formula	symmetry	case	method	remark	result	experiment
Zr2TiSiO8	Cmm2	-	PBE+U	-	calculated min. direct gap 2.346 eV	-
WSSe	P-6m2	under 3 GPa pressure	r2SCAN+rVV10+SOC	-	atomic volume 18.3 Å³/atom	-
TaSi	Cmmm	-	PET-MAD-S 1.6 (machine-learned potential)	-	atomic volume 15.7 Å³/atom	-
zinc-blende InAs	F-43m	-3% biaxial strain in the (001) plane	GFN1-xTB (tight binding)	without LO-TO splitting	highest optical phonon frequency at Γ 239 cm^-1	unstrained InAs (zinc blende, F-43m): highest zone-centre phonon 217.3 cm⁻¹ (300 K, Raman)
MoHf3S8	P-3m1	-	rVV10	-	formation energy per atom -1.40 eV per atom	-
IrRu	R-3m	-	PBEsol	-	lattice constant a 2.684 angstrom; c-axis lattice parameter 13.18 angstrom; density 17.77 g/cm^3; mean distance to the closest neighbouring atom 2.684 angstrom	-
HfVO4	R-3m	-	PBEsol	-	N(E) within ~0.2 eV of E_F 0.488 states/eV per atom; spin polarization near E_F 100 %; highest spin moment of any atom 1.075 Bohr magnetons	-
AgY	Pm-3m	-	PBEsol	-	atomic volume 23.0 Å³/atom	volume 23.52 Å³/atom (diffraction)